indium gallium selenide (InGaSe2), sheet
functional: r2SCAN+rVV10
remark: doubtful
E_vac − E_CBM: 4.35 eV

MoSiC2 (P63mc)
functional: PBE+SOC
D(E) averaged from about 0.4 eV below to about 0.4 eV above EF: 0.457 states/eV per atom

zinc tin antimonide (ZnSnSb2) (I-42d)
functional: RPBE
calculated energy band gap: 0.00 eV
measured: band gap = 0.4 eV

sodium silver gold oxide (NaAgAu2O2) (Cmme), (1+1) SL
functional: HSE06@PBE
calculated energy band gap: 2.24 eV